According to HSE06, a two-dimensional (2D) nanosheet of GeSb2SeTe3 (+1% uniaxial strain along a shortest lattice vector, other dimensions held) has a theoretical Eg^dir of 0.693 eV. At the PBE level, rhombohedral BiAlO3 (R3m, rhombohedral) shows a theoretical Eg^dir of 3.049 eV. At the PBEsol level, tetragonal KMgSb (P4/nmm, tetragonal) (on the lattice of KMgBi) shows a theoretical Eg^dir of 1.175 eV. According to PBE, open-framework silicon (Si24) has a theoretical Eg^dir of 0.596 eV. As measured, it has a smallest direct gap of 1.51 eV (single crystal, optical absorption). According to r2SCAN, CsSbP2O8 (P-3) has a theoretical Eg^dir of 3.866 eV. According to GW (G0W0@PBE), monoclinic ordered Rb0.5Na0.5HO (Pm, monoclinic) has a theoretical Eg^dir of 5.249 eV. At the optB88-vdW level, trigonal Se (P3221) (+1.6% uniaxial strain along [11-20]) shows a theoretical Eg^dir of 0.582 eV. As measured, unstrained Se (P3221) has a smallest direct gap of 1.95 eV (at an unstated temperature). At the GW (G0W0@PBEsol) level, CdZn3O4 (P3m1) shows a theoretical Eg^dir of 0.945 eV. As measured, CdZn3O4 (alloy, P63mc) has a band gap of 2.46 eV (film, near-band-edge luminescence). At the HSE06 level, tetragonal MgO (magnesia) (P4_2/mnm, tetragonal) (on the lattice of ZnO) shows a theoretical Eg^dir of 5.141 eV. Measurements on unstrained MgO (Fm-3m) find a band gap of 7.7 eV (direct, optical). At the PW91 level, MgSnO3 (Pm-3m) shows a theoretical Eg^dir of 1.938 eV. According to r2SCAN, Al4P2AsSb (P-42m) has a theoretical Eg^dir of 0.889 eV. At the PBE0 level, rhombohedral germanium monotelluride shows a theoretical Eg^dir of 1.351 eV. At the HSEsol level, zircon-type lutetium orthovanadate (I4_1/amd, tetragonal) (+4.5% uniaxial strain along [001]) shows a theoretical Eg^dir of 4.213 eV. When unstrained LuVO4 (I41/amd) is measured, the band gap is 3.79 eV (normal-incidence reflectance maximum). According to revPBE, rock-salt thallium(I) bromide has a theoretical Eg^dir of 2.118 eV. Measurements on TlBr (Pm-3m) find a smallest direct gap of 3.05 eV (optical). According to PBE0@PBE, a two-dimensional (2D) nanosheet of Bi3SbTe6 has a theoretical Eg^dir of 2.156 eV. According to PBEsol, a two-dimensional (2D) nanosheet of ordered Cd0.5Zn0.5F2 (+2.4% uniaxial strain along a shortest lattice vector) has a theoretical Eg^dir of 3.962 eV. At the r2SCAN level, cubic ordered Mg2Sn0.5Si0.5O4 (F-43m, cubic) (+1.5% biaxial strain in the (001) plane) shows a theoretical Eg^dir of 3.578 eV. According to PBEsol, anti-CdCl2-type caesium oxide (-3.6% biaxial strain in the (0001) plane, other dimensions held) has a theoretical Eg^dir of 1.695 eV. When unstrained Cs2O (R-3m) is measured, the smallest direct gap is 2.2 eV (powder, 4.2 K, optical absorption). At the PBEsol level, orthorhombic ordered Ba0.5Sr0.5TiO3 (Pmm2, orthorhombic) shows a theoretical Eg^dir of 2.166 eV. In experiments on Ba0.5Sr0.5TiO3 (alloy, Pm-3m), the smallest direct gap is 3.96 eV (film, optical transmittance). According to GW (G0W0@PBE), rhombohedral Al2O3 (aluminum oxide) (R3m, rhombohedral) (-3% biaxial strain in the (0001) plane) has a theoretical Eg^dir of 7.001 eV. When unstrained Al2O3 (α, R-3c) is measured, the band gap is 8.7 eV (single crystal). According to PBE, cubic zinc telluride (+2.25% biaxial strain in the (001) plane, other dimensions held) has a theoretical Eg^dir of 0.854 eV. When unstrained ZnTe (F-43m) is measured, the band gap is 2.26 eV (298 K). At the PBEsol level, rhombohedral ordered Sn0.2Ge0.8Te (R3m, rhombohedral) shows a theoretical Eg^dir of 0.478 eV. At the GW (G0W0@LDA) level, rock-salt calcium sulphide (at 0.5 GPa) shows a theoretical Eg^dir of 5.061 eV. Measurements on CaS (NaCl structure, Fm-3m) at ambient pressure find a smallest direct gap of 5.34 eV (2 K, at X). According to PBE0@PBE, tetragonal AlTaO4 (aluminium tantalate) (I-4m2, tetragonal) has a theoretical Eg^dir of 5.099 eV.